DFT results

We ran CHGNet 0.3.0+D3(BJ) (machine-learned potential) on a free-standing 2D crystal of CdI2-type hafnium diselenide (4L) and found that its energy of cleavage is 0.46 J/m2.
When Na8Tl2Cl3F5Br2 (Pm) is calculated with PBEsol, the conduction-band effective mass is 1.27 m_0.
We ran PBEsol on Ta2NbC3 (Immm) and found that its K_0 is 337 GPa.
When ZnAl6SiN8 (Pm) is calculated with HSE03, the calculated width of the largest electronic gap close to E_F is 4.521 eV and the calculated gap between the highest occupied and lowest unoccupied levels is 4.521 eV.
We ran PBE on the (111) surface of NaTl-type LiZn (Fd-3m) (3.6 Å film) and found that its calculated energy band gap is 0.00 eV.
When ordered Si0.375Ge0.625 (P-43m) is calculated with PBE, the unit-cell parameter a is 5.649 Å.
We ran PBE0 on Sb incorporated on the Ti sublattice (SbTi) in Ti3Si3N8 (P-6) (1 out of 6) (remark: doubtful) and found that its net spin magnetization integrated over the cell is 0.003 Bohr magnetons and its maximum local spin moment is 0.010 Bohr magnetons.
We ran PBEsol on In3AlGa2As3Sb3 (P31m) and found that its volume is 28.5 Å³/atom.
When ordered InP0.5Sb0.5 (P3m1) is calculated with PBEsol, the K_0 is 53 GPa.
We ran PBE on SnSiC2 (P63mc) and found that its volume is 13.4 Å³/atom.
When a slab model of the (100) surface of indium bismuthide (InBi) (film thickness ~10 Å) is calculated with RPBE, the work function φ is 3.82 eV.
We ran PET-OMat-S+D3(BJ) (machine-learned potential) on Cd4Ca4AsP3Cl4 (P-6m2) and found that its highest phonon frequency at q = 0 for the cell used in the calculation is 271.9 cm⁻¹ and its ΔE_mix vs. P-6m2 CdCaAsCl and P-6m2 CdCaPCl is -0.035 meV atom⁻¹.
When cesium strontium chloride (CsSrCl3) (Cmcm) is calculated with PET-MAD-S 1.6 (machine-learned potential), the volume is 34.5 Å³/atom.
We ran PBE+D3(BJ) on a free-standing 2D crystal of ordered In0.75Ga0.25Se (Cm) (1 monolayer) and found that its calculated minimum direct band gap is 1.686 eV.
When a free-standing 2D crystal of SnPtS4 (P2/m) (3L) is calculated with HSE06@PBE, the calculated energy band gap is 1.85 eV.
We ran r2SCAN on the (010) surface of calcium plumbate (Ca2PbO4) (Pbam) (slab thickness = 9.7 Å) and found that its ⟨d_NN⟩ is 2.206 Å, its slab thickness d between the centres of the outermost atoms is 8.622 Å and its smallest interatomic separation is 2.114 Å.
Experiment gives TaPbSe2 (P-6m2) a = 3.44, c = 9.35 Å (diffraction). When TaPbSe2 (P-6m2) is calculated with LDA, the unit-cell parameter a is 3.389 Å, the unit-cell edge length c is 9.263 Å, the crystallographic density D_x is 9.842 g/cm³, the ⟨d_NN⟩ is 2.665 Å and the smallest interatomic separation is 2.559 Å.
We ran PBE+D3(BJ) on a free-standing 2D crystal of ordered SbOBr0.5I0.5 (P4mm) (2L) (remark: doubtful) and found that its ionization potential (IP) is 6.42 eV.
We ran PBEsol on LiVF3 (R3c) (remark: doubtful: the cells may be in different spin or electronic states, so their differences needn't come from the stated change) and found that its calculated energy band gap is 1.10 eV.
We ran HSE06@PBE on a neutral W antisite on the Ba site (WBa) in Ba2SrWO6 (R-3) (calculated in a cell of 30 atoms) and found that its calculated width of the largest electronic gap close to E_F is 2.089 eV, its calculated gap between the highest occupied and lowest unoccupied levels is 1.430 eV, its net spin magnetization integrated over the cell is 2 Bohr magnetons and its maximum local spin moment is 1.238 Bohr magnetons.
We ran PBE on the (11-20) surface of TiMoN2 (P-6m2) (slab thickness = 7.2 Å) and found that its density of states within about 0.2 eV of the Fermi energy is 0.670 states/eV per atom.
When TiMoSSe3 (P3m1) is calculated with GFN1-xTB (tight binding) (remark: doubtful: it relaxed to a cell whose proportions differ from the given one's by over 8%), the density of states within about 0.4 eV of the Fermi energy is 0.533 states/eV per atom.
When O substituting for Ge in SiGe (R-3m) (1 in 14) is calculated with revPBE (remark: doubtful: it includes the strain energy of another functional's geometry), the substitutional energy is -0.81 eV.
We ran rev-vdW-DF2 on WTiMoS6 (P3m1) and found that its elastic stiffness coefficient c33 is 55.77 GPa, its elastic stiffness coefficient c44 is 16.03 GPa and its Poisson's ratio ν_H in the Hill approximation is 0.243.